Computed values

According to v2-sregTM, the point defect Ar_i^0 in hexagonal ordered Nb2In0.5Ga0.5C (P-6m2) (32-atom supercell) has a DOS within ~0.4 eV of EF of 0.410 states/eV per atom. At the DFT-LDA level, cubic ZnCuNiZr (F-43m) shows a DOS within ~0.4 eV of EF of 0.697 states/eV per atom. At the r2SCAN meta-GGA level, the point defect Zr_Sc (site 2 of 2) in orthorhombic AlSc2N3 (Pmmn) (1 out of 16) shows a substitution energy of 0.45 eV. According to GW (G0W0 from r2SCAN), Rb10CuAuO4Te2 (I4/mmm) has a calculated VBM–CBM gap of 2.15 eV. At the AM05 level, the (100) surface of Cu2SnS3 (Cmc21) (11.4 Å film) (remark: doubtful: it includes the strain energy of another functional's geometry) shows a surface energy per unit area of 0.28 J/m2. According to r2SCAN meta-GGA, tetragonal Sn3TiBa4S12 (I4mm) has a calculated VBM–CBM gap of 0.00 eV. According to r2SCAN meta-GGA, hexagonal Al2Fe6B (P-62m) has a DOS within ~0.4 eV of EF of 0.493 states/eV per atom, a spin polarisation in the vicinity of the Fermi level of -52.56 % and a maximum spin magnetic moment on a single atom of 2.667 Bohr magnetons. According to DFT-LDA, monoclinic AlLuC (P21/m) has a DOS within ~0.4 eV of EF of 0.142 states/eV per atom. According to DFT-LDA, the (110) surface of Ti4AuIn3 (P4/mmm) (4.2 Å film) has a DOS within ~0.2 eV of EF of 2.017 states/eV per atom. At the r2SCAN+rVV10+SOC level, RuI3 (R-3) (remark: doubtful: it includes the strain energy of another functional's geometry) shows an enthalpy of formation of -0.44 eV/atom. When RuI3 (phase not stated) is measured, the formation enthalpy is -65.7 kJ/mol (298 K). According to HISS, an orthorhombic RbFr4Br5(010) slab (Immm) (10.9 Å thick) has an ionization energy of 6.76 eV. At the r2SCAN+rVV10 level, the point defect Ga_Al^0 (next to 2 P and 2 Sb) in orthorhombic ordered Ga0.6Al0.4P0.8Sb0.2 (Imm2) (50-atom cell, μi = μi(pure element)) shows a formation energy of 0.23 eV. At the HSE06 hybrid DFT level, the point defect Nb_Hf (site 1 of 2) in monoclinic InHf2Te4 (P2/m) (1 out of 8) shows a DOS within ~0.4 eV of EF of 0.261 states/eV per atom. At the PET-MAD-S 1.6 (machine-learned potential) level, orthorhombic Ta6CN5 (Amm2) shows a speed of sound (shear waves, polycrystal) of 3.456 km/s and an elastic Debye temperature θD of 504.8 K. According to PET-OMat-S (machine-learned potential), the point defect Ge_Ga (site 2 of 2) in trigonal Al2GaP3 (P3m1) (1 out of 8) has a substitution energy of 1.08 eV. At the DFT (PBEsol) level, an orthorhombic KRb2OCl(110) slab (Cmcm) (15.8 Å thick) shows an ionization energy of 2.01 eV. According to HSE06 hybrid DFT, a cubic Zn2Ta3N(001) slab (P4132) (3.5 Å thick) has a calculated VBM–CBM gap of 0.00 eV. At the HSE03 level, L10 CoPt (P4/mmm) (remark: doubtful: it relaxed to a cell whose proportions differ from the given one's by over 8%) shows a DOS within ~0.4 eV of EF of 0.350 states/eV per atom, a spin polarisation in the vicinity of the Fermi level of -40.24 % and a maximum spin magnetic moment on a single atom of 2.464 Bohr magnetons. Measurements on it find an ordered moment of 1.7 μB (for Co, on a powder). At the rVV10 level, a 2D sheet of tetragonal Bi2Eu3S4F4 (I4/mmm) (1L nanosheet) shows an energy of cleavage of 0.75 J/m2. According to DD-r2SCANH, the point defect Ta_Nb (site 1 of 2) in triclinic NbS3 (1 out of 8) has a calculated largest energy gap near the Fermi level of 1.043 eV and a calculated E_gap (HOMO-LUMO) of 1.043 eV. Measurements on undoped NbS3 (P-1) find a band gap of 1.0 eV (photoconduction edge). According to PET-MAD-S 1.6+D3(BJ) (machine-learned potential), monoclinic ThSe2Cl2 (C2/m) has a VRH shear modulus G of 9.65 GPa, an isotropic Young's modulus in the Voigt–Reuss–Hill (VRH) scheme of 24.62 GPa and a Hill-averaged Poisson ratio of 0.276. According to r2SCAN meta-GGA, a neutral Ag vacancy in KAgCl3 (C2/c) (30-atom cell, from the pure elements) (remark: doubtful) has a formation energy of 2.54 eV. According to HSE06 hybrid DFT, the point defect Cd_i^0 in orthorhombic Zn3CdCsAs3 (Pmm2) (32-atom cell, μi = μi(pure element)) (remark: doubtful: it includes the strain energy of another functional's geometry) has a formation energy of 2.87 eV. According to HSE06 hybrid DFT, an orthorhombic BiWSc2O8(010) slab (Cmmm) (3.4 Å thick) has a calculated VBM–CBM gap of 0.00 eV. At the LDA+U level, orthorhombic VMgO3 (Cmcm) shows a maximum spin magnetic moment on a single atom of 0.742 Bohr magnetons. According to HSE06 hybrid DFT, LiCl (F-43m) has a calculated largest energy gap near the Fermi level of 7.420 eV and a calculated E_gap (HOMO-LUMO) of 7.420 eV. Experimentally, LiCl (Fm-3m) has an optical gap of 8.6 eV (lowest absorption peak). At the DFT (PBEsol) level, CsCa2O6I (R3) shows a mean atomic volume of 16.0 Å^3/atom. At the r2SCAN meta-GGA level, the (110) surface of WNi2 (Immm) (8.5 Å film) shows a calculated VBM–CBM gap of 0.00 eV. According to r2SCAN meta-GGA, the point defect Zr_Ti (site 2 of 3) in monoclinic Ti3Pb2SrO9 (Pm) (1 out of 6) has a unit-cell parameter a of 5.716 Å, a b lattice parameter of 3.928 Å, a unit cell dimension c of 9.194 Å, an average nearest-neighbor distance at the 5-coordinate dopant site of 2.054 Å and a ΔV_atom/V_atom of 2.245 %. At the DFT-LDA level, a trigonal ordered Sc0.25In0.25Al0.5N(11-20) slab (P3m1) (6.6 Å thick) shows a CBM depth below vacuum of 3.58 eV. At the DFT (PBEsol) level, Ca4Cd3CuO8 (I4/mmm) shows an enthalpy of formation of -1.76 eV/atom. At the DFT (PBEsol) level, a neutral Mg vacancy (site 2 of 2) in Mg2Zn3SSe4 (R3m) (40-atom cell) (remark: doubtful) shows a total spin moment per cell of 0.406 Bohr magnetons and a maximum spin magnetic moment on a single atom of 0.090 Bohr magnetons.